Simulation summary

* orthorhombic SnHfS3 [No. 62]: DFT-r2SCAN V/N 24.6 Å³ per atom [measured: volume = 23.42 Å³/atom (diffraction)]
* MgLaPd2 [R-3m]: DFT-HSE06 (remark: doubtful: it includes the strain energy of another functional's geometry) E_f -0.90 eV per atom
* rhombohedral TaBSe [No. 166]: DFT (LDA) electronic density of states near the Fermi level (within about 0.2 eV) 0.204 states/eV per atom
* trigonal CdZn3Se2Te2 [No. 156], (11-20) slab, 6.3-Å-thick slab: r²SCAN+D3(BJ)-ATM ionisation energy 5.83 eV
* Cu3AsSe4 [I-42m], Be substituting for Cu (site 1 of 2), 1 in 12: DFT-r2SCAN electronic density of states near the Fermi level (within about 0.4 eV) 0.372 states/eV per atom
* BaRhPtIn2 [P4/nmm]: r²SCAN+SOC calculated VBM–CBM gap 0.00 eV
* trigonal HfTiN [No. 156], (11-20) slab, 6.2-Å-thick slab: DFT-r2SCAN work function Φ 3.17 eV
* orthorhombic SrZrCu10 [No. 47], Zn on the Cu site (Zn_Cu) (site 2 of 5), substitution level 1/20: HSE12 electronic density of states near the Fermi level (within about 0.4 eV) 0.364 states/eV per atom